First-principles data

With r2SCAN, we obtain for Al18Co8Mn9Zn [C2/m] a formation energy of -0.37 eV per atom.
Calculations on Ca2ClNiO3 [P4/nmm] with r2SCAN+U+rVV10 yield a formation energy of -2.35 eV per atom.
When LaAl3 (P63/mmc) is measured, the formation enthalpy is -176 kJ/mol (powder, direct calorimetry). With r2SCAN, we obtain for D019 lanthanum trialuminide a formation energy of -0.48 eV per atom.
Calculations on Ba2Mg6Ge3 [P-62m] with r2SCAN yield a formation energy of -0.40 eV per atom.
With r2SCAN+rVV10, we obtain for BiAsTe3 [P21/m] a formation energy of -0.08 eV per atom.
With r2SCAN+rVV10, we obtain for In2TeO6 [P321] a formation energy of -1.65 eV per atom.
Calculations on CrTe4VZr [Cm] with r2SCAN yield a formation energy of -0.71 eV per atom.
Calculations on Fe4Tc [Fmmm] with r2SCAN yield a formation energy of 0.03 eV per atom.
With r2SCAN+rVV10, we obtain for HgLiSr2 [Amm2] a formation energy of -0.30 eV per atom.
With r2SCAN, we obtain for NPd16 [Im-3m] (NM calculation) a formation energy of 0.08 eV per atom.
With r2SCAN, we obtain for Hf7O16Sr2 [R-3] a formation energy of -3.77 eV per atom.
With r2SCAN+rVV10, we obtain for Br5O3Rb12 [P-62m] a formation energy of -1.49 eV per atom.
Calculations on AgGaO2 [Pna21] with r2SCAN yield a formation energy of -1.33 eV per atom.
With r2SCAN+rVV10, we obtain for Ba2GeS10Sb4 [P42/mbc] a formation energy of -0.92 eV per atom.
With r2SCAN, we obtain for Hf2Ta2C3F [R3m] (no spin) a formation energy of -1.10 eV per atom.
Calculations on CrNb4S8 [P63/mmc] with r2SCAN yield a formation energy of -1.31 eV per atom.
With HSE06, we obtain for Al5La9S21 [P63] a formation energy of -2.04 eV per atom.
In the lab, K2S3 (Cmc21) shows a formation enthalpy of -467 kJ/mol (at 298 K, from a table of recommended values). Calculations on potassium trisulfide [Cmc21] with r2SCAN+rVV10 yield a formation energy of -0.97 eV per atom.
With r2SCAN, we obtain for BaCuS3Y [Cmcm] a formation energy of -1.99 eV per atom.
With r2SCAN+U, we obtain for Li4Cu3Mn3Sn2O16 [Cm] a formation energy of -1.69 eV per atom.
Calculations on SrCd2Ge2 [I4/mmm] with r2SCAN yield a formation energy of -0.36 eV per atom.
Calculations on BaNi2Ge [Pmmn] with r2SCAN yield a formation energy of -0.39 eV per atom.
Calculations on O7Sc2Ti2 [Fd-3m] with r2SCAN+D4 yield a formation energy of -3.55 eV per atom.
Experimentally, Bi2GeTe4 (R-3m) has a formation enthalpy of -114 kJ/mol. With optB88-vdW, we obtain for Bi2GeTe4 [R-3m] a formation energy of -0.19 eV per atom.